Calculated properties

1. Li3Ag (P63/mmc), (0001) face, 7.0 Å slab: RPBE work function 3.4 eV
2. CsGaSe3 (P21/c), (010) surface, 6.4 Å film: PBEsol ionization energy 4.3 eV
3. cubic BaTiO3 (Pm-3m): PET-OMAD-S (machine-learned potential) bulk modulus 171 GPa; vs measured: bulk modulus = 200 GPa (cubic perovskite)
4. ordered As2Se1.5S1.5, ultrathin sheet: revTPSS (remark: doubtful: it includes the strain energy of another functional's geometry) energy of mixing from As2Se3 and As2S3 as such sheets 2.246 meV/atom
5. InGaSTe, ultrathin sheet: PBEsol lattice constant a 3.956 Å, mean distance to the nearest neighbour 2.582 Å, height between the outermost atoms 5.041 Å, mean distance from Te to its 3 nearest neighbours 2.637 Å
6. Zn3SO2 (Cmc21): PBE+D2 (remark: doubtful: it includes the strain energy of another functional's geometry) formation energy -1.3 eV per atom
7. CSi3 (R3m): PBEsol lattice constant a 3.306 Å, lattice constant c 17.98 Å, density 2.817 g/cm³, mean distance to the nearest neighbour 2.012 Å, shortest distance between two atoms 1.905 Å
8. K2S3 (Cmc21): PBE+D4 (remark: doubtful: it includes the strain energy of another functional's geometry) formation energy -0.9 eV per atom; vs measured: formation enthalpy = -474 kJ/mol (orthorhombic)
9. Mg2Ti3SnO10 (Cm): PBEsol (remark: doubtful: it includes the strain energy of another functional's geometry) formation energy -2.8 eV per atom
10. HfCoNiSi2 (I-4m2), (100) surface, 5.6 Å film: r²SCAN (remark: doubtful) surface energy 2.5 J/m²
11. ordered Mg0.5Zn0.5O (R-3m), (11-20) face, 4.6 Å slab: HSE06 calculated smallest direct gap 1.651 eV; vs measured: Mg0.5Zn0.5O (alloy, P63mc): band gap = 4.5 eV (film)
12. GaAl2P2As (Imm2), (010) face, 3.9 Å slab: HSE06@PBE electron affinity 3.3 eV
13. greenockite (CdS), (11-20) face, 4.2 Å slab: PBE mean distance to the nearest neighbour 2.474 Å, distance between the film's outermost nuclei 2.409 Å, shortest distance between two atoms 2.474 Å
14. c-BP, (110) face, 7.9 Å slab: PBE calculated smallest direct gap 1.144 eV; vs measured: BP (F-43m): smallest direct gap = 4.25 eV (film, photo- and electroreflectance)
15. HfVO4 (Cmmm), (010) face, 9.9 Å slab: r²SCAN calculated band gap 0.0 eV
16. ordered Sc0.8In0.2N (R-3m), neutral indium-on-scandium antisite defect (site 2 of 2), 30-atom simulation cell: r²SCAN mean outward shift of the defect site's first shell of neighbours 0.051 Å, largest shift of a host atom 0.071 Å